Calculations on TiTaCo2Si2 (space group Amm2) with TM yield a theoretical band gap of 0.0 eV.

Calculations on trigonal lanthanum indium silicide LaInSi2 (space group P-3m1, #164) (biaxial ε∥ = -1.5%, (11-20) plane) with r2SCAN yield a theoretical band gap of 0.0 eV.

Calculations on cubic magnesium hexafluorotitanate (space group Fm-3m, #225) with HSE06 yield a theoretical band gap of 6.9 eV.

Calculations on triclinic ordered Mg0.5Cd0.5Se0.25S0.75 (space group P1, #1) with DD-r2SCANH yield a theoretical band gap of 3.4 eV.

Calculations on hexagonal hafnium silver gallium nitride Hf4AgGaN2 (space group P-6m2, #187) with HISS+SOC yield a theoretical band gap of 0.0 eV.

With DD-PBE0, we obtain for KAgF2 (space group P63/mmc) (-3% biaxial strain in the (11-20) plane) a theoretical band gap of 5.8 eV.

With AM05, we obtain for trigonal ordered Mg0.5Cd0.5S (space group P3m1, #156) (-3% axial strain in the [1-100] direction) a theoretical band gap of 1.9 eV.

Calculations on orthorhombic ordered Ga0.2In0.8P0.4As0.6 (space group Imm2, #44) (+3% biaxial strain in (001), no Poisson relaxation) with HSE06 yield a theoretical band gap of 0.4 eV.

Calculations on monoclinic ordered Cs0.5K0.5BiO2 (space group C2, #5) with HSE06 yield a theoretical band gap of 3.2 eV.

With HSE06, we obtain for FeV (space group Pm-3m) (-3% biaxial strain in the (001) plane) (remark: doubtful) a theoretical band gap of 0.0 eV.

With HSE06, we obtain for orthorhombic Cs3TaO2S2 (space group Imm2, #44) a theoretical band gap of 4.0 eV.

With GAM, we obtain for tetragonal Ni-W compound Ni4W (space group I4/m, #87) a theoretical band gap of 0.0 eV.

Calculations on tetragonal Al2CTe (space group I-42d, #122) with DD-r2SCANH yield a theoretical band gap of 1.6 eV.

Calculations on Mg2ScPd2 (space group C2/m) (+1.6% uniaxial strain along [001], other dimensions held) with HSE06 yield a theoretical band gap of 0.0 eV.

With HSE06+D3(BJ), we obtain for Ti3S3Se2Te (space group R3) (+1.2% uniaxial strain along [0001]) a theoretical band gap of 0.0 eV.

With BEEF-vdW, we obtain for tetragonal ordered NaCl0.5Br0.5 (space group P-4m2, #115) a theoretical band gap of 4.3 eV.

With HSE06, we obtain for trigonal tin oxide Sn2O (space group P-3m1, #164) a theoretical band gap of 0.0 eV.

With TPSSh, we obtain for rhombohedral rubidium hexafluorobromate (space group R-3m, #166) a theoretical band gap of 5.0 eV.

With revPBE0, we obtain for monoclinic ordered Cd0.25Zn0.75Se0.5Te0.5 (space group Cm, #8) (biaxial ε∥ = +2.4%, (001) plane) a theoretical band gap of 2.1 eV.

Calculations on monoclinic ordered CuGaSe0.5Te1.5 (space group C2, #5) (biaxial ε∥ = -3.6%, (001) plane) with DD-r2SCANH yield a theoretical band gap of 1.3 eV.

With TM, we obtain for ZrCu2Si2 (space group Fmmm) a theoretical band gap of 0.0 eV.

Calculations on InGaN2 (space group P3m1) (-3% uniaxial strain along [0001], other dimensions held) with HSE06 yield a theoretical band gap of 1.7 eV. In the lab, In0.5Ga0.5N (alloy, wurtzite, P63mc) shows a band gap of 1.75 eV (film, 295 K, optical absorption).

With sX-LDA, we obtain for trigonal cesium potassium palladium carbide CsKPdC2 (space group P3m1, #156) (at the lattice parameters of RbKPdC2) a theoretical band gap of 2.7 eV.

With evGW@r2SCAN, we obtain for hexagonal ordered Rb0.5Cs0.5ScTe2 (space group P-6m2, #187) a theoretical band gap of 2.7 eV.